{"compound": "Ti4NbIn3", "space_group": "P4/mmm", "method": "r2SCAN", "ΔE_f [eV atom⁻¹]": -0.2}
{"compound": "erbium iron germanide (ErFe6Ge6)", "space_group": "P6/mmm, No. 191", "method": "r2SCAN", "remark": "4f moments left out", "largest atom-resolved magnetic moment [Bohr magnetons]": 2.55, "net magnetization [T]": 0.00, "magnitude of the spin polarisation of the Fermi-level density of states [%]": 0.00, "ferromagnetic stabilization energy relative to the lowest competing magnetic order [meV per magnetic atom]": -21}
{"compound": "ordered ZnSe0.75S0.25", "space_group": "R3m, No. 160", "method": "r2SCAN", "calculated E_g [eV]": 1.9}
{"compound": "CdP2", "space_group": "Pna21", "method": "r2SCAN", "crystallographic density D_x [g cm⁻³]": 4.13, "energy above the convex hull of competing phases [meV/atom]": -45, "cohesive energy of the solid [eV atom⁻¹]": 2.82, "measured": "density 4.19 g/cm³ (α, single crystal, directly measured density)"}
{"compound": "ruthenium oxide (RuO2)", "space_group": "P42/mnm, No. 136", "method": "r2SCAN", "K_0 [GPa]": 264, "measured": "bulk modulus 270 GPa (single crystal, high-pressure single-crystal X-ray diffraction)"}
{"compound": "Sc2MoGe2", "space_group": "P4/mbm", "system": "no spin", "method": "r2SCAN", "atomic volume [Å3/atom]": 18}
{"compound": "Zr3GeO8", "space_group": "I-42m", "method": "r2SCAN", "ΔE_f [eV atom⁻¹]": -3.3}
{"compound": "iron titanium oxide (Fe11TiO16)", "space_group": "Pnnm, No. 58", "method": "r2SCAN+U", "crystallographic density D_x [g cm⁻³]": 5.04, "energy above the convex hull of competing phases [meV/atom]": 4}
{"compound": "ordered Cd0.25Zn0.75O", "space_group": "P3m1, No. 156", "method": "r2SCAN", "crystallographic density D_x [g cm⁻³]": 6.02, "energy above the convex hull of competing phases [meV/atom]": 55, "cohesive energy of the solid [eV atom⁻¹]": 3.57}
{"compound": "hafnium tin oxide (Hf3SnO8)", "space_group": "P-1, No. 2", "system": "temperature: 300", "method": "Boltzmann equation in r2SCAN", "average κ_L (r2SCAN, 300 K) [W/m·K]": 6.52, "smallest eigenvalue of the κ_L tensor at 300 K (r2SCAN-BTE) [W/m·K]": 5.59, "lattice thermal conductivity anisotropy ratio κ_max/κ_min at 300 K (BTE, r2SCAN)": 1.26, "mean phonon Γ/ω at 300 K (r2SCAN BTE) [%]": 1.80, "ratio of coherence conductivity κ_c to total lattice thermal conductivity κ_L at 300 K (BTE with the r2SCAN functional) [%]": 8.00}
{"compound": "DyAlCO", "space_group": "R-3m", "method": "r2SCAN+rVV10", "pressure coefficient of the mean refractive index [10⁻³ per GPa]": 1.85, "max. stress optical coefficient (SOC) [per TPa]": 7.50, "max. AOFM for longitudinal acoustic waves [10⁻¹⁵ s³/kg]": 2.34, "maximum n⁷p²/(ρv) for Brillouin scattering [10⁻⁹ m² s/kg]": 455}
{"compound": "AgAl3 intermetallic", "space_group": "Pmmn, No. 59", "method": "r2SCAN", "current spin polarisation (positive for majority spin) [%]": 0.00, "lowest plasma frequency ω_p along any direction [eV]": 6.47, "free-carrier plasma frequency along the direction where it is highest [eV]": 9.38, "ρλ product [10⁻¹⁶ Ω m²]": 9.8, "ρλ along the best axis [10⁻¹⁶ Ω m²]": 7.4, "resistivity times electron mean free path along the axis where the product is largest [10⁻¹⁶ Ω m²]": 13.9}
{"compound": "Tb2Mg3Ni2 intermetallic", "space_group": "Cmmm, No. 65", "method": "r2SCAN", "remark": "4f levels left out", "calculated E_g [eV]": 0.0}
{"compound": "Ge5Te6", "space_group": "R-3", "system": "(01-12) surface", "method": "r2SCAN", "surface formation energy [J/m²]": 0.1}
{"compound": "chalcopyrite CuGaSe2", "method": "Boltzmann equation in r2SCAN", "ratio of coherence conductivity κ_c to total lattice thermal conductivity κ_L at 300 K (BTE with the r2SCAN functional) [%]": 1.62, "lattice thermal conductivity anisotropy ratio κ_max/κ_min at 300 K (BTE, r2SCAN)": 1.08, "smallest eigenvalue of the κ_L tensor at 300 K (r2SCAN-BTE) [W/m·K]": 8.09, "mean fractional phonon linewidth ⟨Γ/ω⟩ at T = 300 K from r²SCAN [%]": 1.7, "directionally averaged lattice thermal conductivity κ_L at 300 K from the r2SCAN phonon BTE [W/m·K]": 8.30}
{"compound": "Nb3Mo3AlSn intermetallic", "space_group": "R3, No. 146", "system": "(2-1-13) surface", "method": "r2SCAN", "surface formation energy [J/m²]": 2.5}
{"compound": "HfIn", "space_group": "R-3m", "system": "(02-21) surface", "method": "r2SCAN", "work function Φ [eV]": 4.0}
{"compound": "MoTeSe", "space_group": "P-3m1, No. 164", "method": "r2SCAN+rVV10", "shear elastic modulus [GPa]": 32, "Young's modulus E [GPa]": 77}
{"compound": "Lu2AgHg intermetallic", "space_group": "Fm-3m, No. 225", "method": "PBEsol", "magnetization M [μB per atom]": 0.0}
{"compound": "sodium indium oxide (Na3InO3)", "space_group": "P21/c, No. 14", "system": "temperature: 300", "method": "r2SCAN", "lattice thermal conductivity along [001] at 300 K obtained by solving the BTE with r2SCAN force constants [W/m·K]": 1.80}
{"compound": "C11b Hf2Cu", "method": "r2SCAN", "shear elastic modulus [GPa]": 60.5, "Young's modulus E [GPa]": 157}
{"compound": "TbNbRu2 intermetallic", "space_group": "Fm-3m, No. 225", "method": "r2SCAN", "remark": "4f moments left out", "magnetization M [μB per atom]": 0.0}
{"compound": "AgZn3GaS5", "space_group": "P1", "method": "Boltzmann equation in the hybrid HSE06", "off-diagonal fraction κ_OD/κ_L at 300 K from phonon Boltzmann transport at the HSE06 level [%]": 3.49, "κ_L anisotropy (max/min) at 300 K from the HSE06 phonon BTE": 1.31, "smallest eigenvalue of κ_lat (HSE06, phonon BTE, T = 300 K) [W/m·K]": 4.59, "mean relative phonon linewidth at 300 K (BTE, HSE06) [%]": 1.99, "orientationally averaged κ_ph at T = 300 K from the BTE with HSE06 force constants [W/m·K]": 5.16, "average lattice thermal conductivity at 300 K for a grain size of 20 nm (HSE06) [W/m·K]": 1.09}
{"compound": "cesium samarium oxide (CsSmO2)", "space_group": "P63/mmc, No. 194", "method": "a model fitted to full electron-phonon transport (PBEsol, on bands fitted to HSE06's)", "maximum n-type power factor (direction-averaged, from a model fitted to full matrix elements) [μW/(cm K²)]": 5.4}